Benchmark for BaHgS2 (Pmc21)

Volume: calculated: DFT-HSE06 28.33 Å³/atom; PBE0 28.43 Å³/atom; MS2 28.1 Å³/atom; DFT (LDA) 26.13 Å³/atom; DFT-PBE 28.92 Å³/atom; revPBE 30.12 Å³/atom; RPBE 30.57 Å³/atom; DFT-PBEsol 27.1 Å³/atom; optB86b-vdW 27.72 Å³/atom; r²SCAN+D3 27.84 Å³/atom; PBE+D3 27.58 Å³/atom; DFT-r2SCAN 28.45 Å³/atom; revPBE+D3 27.44 Å³/atom; BEEF-vdW 29.53 Å³/atom | expt.: 27.86 Å³/atom (296 K, diffraction)
Density: calculated: DFT-PBE 5.77 g/cm³; DFT-r2SCAN 5.87 g/cm³; r²SCAN+rVV10 6.01 g/cm³; r²SCANh 5.88 g/cm³; derived from the RPA on the volume (on r²SCAN's orbitals) 6.02 g/cm³ | expt.: 5.92 g/cm³ (measured density)